First-principles data

4H-Ge [P6<sub>3</sub>/mmc] ((0001)-plane biaxial strain: -2%) was studied in DFT (r2SCAN), where its V/N equals 22.1 Å³ per atom. When unstrained Ge (Fd-3m) is measured, the volume is 22.63 Å³/atom (298 K, diffraction). CaF2-type NiSi<sub>2</sub> was studied in DFT (PBEsol), where its V/N equals 13.1 Å³ per atom. As measured, NiSi2 (Fm-3m) has a volume of 13.17 Å³/atom (diffraction).